DFT results

Within WC, AuPd$_{6}$Pt in P4/mmm is found to have a density of states within about 0.2 eV of the Fermi level of 1.871 states/eV per atom.
Al$_{2}$CuIr in Cmme (-2.4% uniaxial strain along [010]) was studied in r2SCAN, where its density of states within about 0.2 eV of the Fermi level equals 0.080 states/eV per atom, its energy relative to the unstrained cell equals 7.615 meV/atom and its uniaxial stress, positive in tension equals -7.682 GPa.
Within BEEF-vdW, Hf$_{2}$Ir$_{6}$Sc$_{3}$Ti in Cmmm is found to have a formation energy of -0.96 eV/atom.
InMnNb$_{6}$ in Pm$\bar{3}$ was studied in HSE06, where its bulk modulus equals 190 GPa.
Hf2ZrN2 in R3m (at 10 GPa) was studied in LDA, where its reflectance at 589 nm equals 54.13 %, its refractive index at 589 nm equals 2.810, its extinction coefficient at 589 nm equals 3.161, its refractive index at 193 nm equals 2.333 and its extinction coefficient at 193 nm equals 2.042.
Cd$_{3}$Se$_{5}$Sn$_{3}$Te in P4mm was studied in PBEsol, where its density of states within about 0.4 eV of the Fermi level equals 0.197 states/eV per atom.
Ag$_{2}$S$_{2}$Sr in I4$_{1}$/amd was studied in HSE06, where its lattice constant a equals 6.160 Å, its lattice constant c equals 12.81 Å, its density equals 5.023 g/cm³ and its mean distance to the nearest neighbour equals 2.504 Å.
MnN2Se2 in P-3m1 was studied in HSE06, where its density of states within about 0.2 eV of the Fermi level equals 0.109 states/eV per atom, its spin polarisation near the Fermi level equals 99.98 % and its largest spin moment on one atom equals 3.664 μB.
AgCNO in P2$_{1}$/m was studied in rev-vdW-DF2 (remark: doubtful: it relaxed to a cell whose proportions differ from the given one's by over 8%), where its volume equals 15.4 Å³/atom. As measured, AgCNO (P21/m) has a volume of 14.89 Å³/atom (diffraction).
Within mBEEF, As$_{2}$PbSi in I$\bar{4}$2d is found to have a formation energy of 0.03 eV/atom.
Within HSE12s, SrCa7Ni4 in P1 (+4.5% biaxial strain in the (100) plane, other dimensions held) is found to have a calculated band gap of 0.00 eV.
GaInPAs in Ima2 was studied in optB88-vdW, where its volume equals 25.6 Å³/atom.
Within PET-OMat-S (machine-learned potential), Ag3Te6BrCl2 in P1 is found to have a formation energy of -0.25 eV/atom.
Within HSE06, anticotunnite Li$_{2}$O (-1.5% uniaxial strain along [001]) is found to have a volume of 7.5 Å³/atom. When unstrained Li2O (Fm-3m) is measured, the volume is 8.22 Å³/atom (diffraction).
Within PET-OMat-S (machine-learned potential), Pt$_{4}$Si$_{3}$Sr$_{2}$ in I$\bar{4}$m2 (remark: without LO-TO splitting) is found to have a highest zone-center phonon frequency of 379 cm-1.
Within HSE06, ordered SnSe$_{0.25}$S$_{0.75}$ in Pm is found to have a calculated smallest direct gap of 0.931 eV. In experiments on SnSe0.25S0.75 (alloy, orthorhombic, Pnma), the smallest direct gap is 1.2 eV (film, UV-Vis transmission).
Fe$_{2}$WZn in P4/mmm was studied in PBEsol, where its volume equals 12.4 Å³/atom.
Pt$_{2}$Se$_{10}$Sn$_{3}$ in P$\bar{3}$m1 (on the lattice of Sn3Pt2S10) was studied in BEEF-vdW, where its density of states within about 0.4 eV of the Fermi level equals 0.136 states/eV per atom.
ordered Sr$_{2}$Al$_{2.5}$Ga$_{0.5}$ in Amm2 was studied in r2SCAN, where its formation energy equals -0.31 eV/atom.
Within PET-OMat-S (machine-learned potential), Pt$_{4}$Se in P$\bar{4}$2$_{1}$c is found to have a formation energy of 0.14 eV/atom.
CoCuTiZn in F$\bar{4}$3m was studied in LDA, where its density of states within about 0.2 eV of the Fermi level equals 0.882 states/eV per atom, its mean Fermi velocity equals 2.828 10⁵ m/s and its largest spin moment on one atom equals 0.000 μB.
CS2 in P42/mnm (at 1.5 GPa) was studied in HSE06 (remark: doubtful), where its hole mass (harmonic mean over directions) equals 0.769 m_e.
Ca$_{3}$O$_{6}$W in P2$_{1}$/c was studied in LDA, where its calculated smallest direct gap equals 3.329 eV.
ordered CdSe$_{0.5}$Te$_{0.5}$ in Pmn2$_{1}$ was studied in LDA, where its elastic Debye temperature equals 175.9 K.